Calculated properties

Na3TaF8 (space group C2/c, No. 15); DFT (r2SCAN) (remark: without LO-TO splitting); highest-frequency Γ mode without LO–TO splitting: 610 1/cm
CdAl4O7 (space group C2/c, No. 15); DFT (r2SCAN) (remark: without LO-TO splitting); highest-frequency Γ mode without LO–TO splitting: 926 1/cm
HfPd5Si (space group P4/mmm, No. 123); DFT (r2SCAN) (remark: without LO-TO splitting); highest-frequency Γ mode without LO–TO splitting: 345 1/cm
pyrochlore Cd2Ru2O7; DFT (r2SCAN) (remark: without LO-TO splitting); highest-frequency Γ mode without LO–TO splitting: 778 1/cm
BiNiTeO6 (space group P-31c, No. 163); r2SCAN+U (remark: has imaginary modes; without LO-TO splitting); highest-frequency Γ mode without LO–TO splitting: 661 1/cm
SrZn(SeO4)2 (space group R-3); DFT (r2SCAN) (remark: without LO-TO splitting); highest-frequency Γ mode without LO–TO splitting: 895 1/cm
Pb3SnTe4 (space group Pmn21, No. 31); r2SCAN+rVV10 (remark: has imaginary modes; without LO-TO splitting); highest-frequency Γ mode without LO–TO splitting: 137 1/cm [measured: Sn0.25Pb0.75Te (alloy, Fm-3m): highest zone-centre phonon 35.7 cm⁻¹ (film, 300 K, infrared reflectivity)]
Ag2MgMnO4 (space group P2/m, No. 10); r2SCAN+U (remark: without LO-TO splitting); highest-frequency Γ mode without LO–TO splitting: 647 1/cm
Nb2NiSe2S4 (space group C2/m, No. 12); r2SCAN+rVV10 (remark: without LO-TO splitting); highest-frequency Γ mode without LO–TO splitting: 393 1/cm
Ba2MgAs2 (space group Ibam); r2SCAN+rVV10 (remark: without LO-TO splitting); highest-frequency Γ mode without LO–TO splitting: 302 1/cm
GaTiF6 (space group P-1, No. 2); r2SCAN+U (remark: without LO-TO splitting); highest-frequency Γ mode without LO–TO splitting: 648 1/cm
NaAs (space group P212121, No. 19); DFT (r2SCAN) (remark: without LO-TO splitting); highest-frequency Γ mode without LO–TO splitting: 228 1/cm
hexagonal close-packed Y; DFT (r2SCAN) (remark: without LO-TO splitting); highest-frequency Γ mode without LO–TO splitting: 124 1/cm
celestine (SrSO4) (space group Pnma); DFT (r2SCAN) (remark: has imaginary modes; without LO-TO splitting); highest-frequency Γ mode without LO–TO splitting: 1244 1/cm [measured: highest zone-centre phonon 1190 cm⁻¹ (295 K, Raman spectroscopy)]
SrLaCuSe2S (space group Cmcm); r2SCAN+rVV10 (remark: without LO-TO splitting); highest-frequency Γ mode without LO–TO splitting: 290 1/cm
Li2CdSiS4 (space group Pmn21); DFT (r2SCAN) (remark: without LO-TO splitting); highest-frequency Γ mode without LO–TO splitting: 540 1/cm
BaCuF6 (space group R-3m); DFT (r2SCAN) (remark: has imaginary modes; without LO-TO splitting); highest-frequency Γ mode without LO–TO splitting: 559 1/cm
CaMg2BiAs (space group P3m1, No. 156); r2SCAN+rVV10 (remark: without LO-TO splitting); highest-frequency Γ mode without LO–TO splitting: 268 1/cm
Ca2TiNbO6 (space group P21/m, No. 11); r2SCAN+U (remark: without LO-TO splitting); highest-frequency Γ mode without LO–TO splitting: 796 1/cm
orthorhombic RuTe2; DFT (r2SCAN) (remark: without LO-TO splitting); highest-frequency Γ mode without LO–TO splitting: 236 1/cm [measured: RuTe2 (Pa-3): highest zone-centre phonon 247 cm⁻¹ (single crystal, 80 K, far-infrared reflectance peak)]
α-NaFeO2-type KBiSe2; r2SCAN+rVV10 (remark: without LO-TO splitting); highest-frequency Γ mode without LO–TO splitting: 161 1/cm
Y4GeTe4 (space group C2/m, No. 12); r2SCAN+rVV10 (remark: without LO-TO splitting); highest-frequency Γ mode without LO–TO splitting: 195 1/cm
eta carbide (Fe2C); DFT (r2SCAN) (remark: without LO-TO splitting); highest-frequency Γ mode without LO–TO splitting: 674 1/cm
ordered Mg0.2Zn0.8O (space group P3m1, No. 156); DFT (r2SCAN) (remark: without LO-TO splitting); highest-frequency Γ mode without LO–TO splitting: 646 1/cm
α-ZrSi (space group Pnma, No. 62); DFT (r2SCAN) (remark: without LO-TO splitting); highest-frequency Γ mode without LO–TO splitting: 396 1/cm
Sc2(SO3)3 (space group P63/m, No. 176); DFT (r2SCAN) (remark: without LO-TO splitting); highest-frequency Γ mode without LO–TO splitting: 1091 1/cm
Mg3CdO4 (space group Pmn21); DFT (r2SCAN) (remark: without LO-TO splitting); highest-frequency Γ mode without LO–TO splitting: 588 1/cm
ZnTiF6 (space group R-3); DFT (r2SCAN) (remark: without LO-TO splitting); highest-frequency Γ mode without LO–TO splitting: 656 1/cm
BaSb2O6 (space group Fddd); DFT (r2SCAN) (remark: without LO-TO splitting); highest-frequency Γ mode without LO–TO splitting: 702 1/cm
BaHoFe2O5 (space group Pmma, No. 51); r2SCAN+U (remark: has imaginary modes; without LO-TO splitting); highest-frequency Γ mode without LO–TO splitting: 634 1/cm
KLi3Fe(C2O4)3 (space group C2/c, No. 15); r2SCAN+U (remark: without LO-TO splitting); highest-frequency Γ mode without LO–TO splitting: 1705 1/cm
LaBiRu2O7 (space group Imma, No. 74); PBEsol+U (remark: has imaginary modes; without LO-TO splitting); highest-frequency Γ mode without LO–TO splitting: 670 1/cm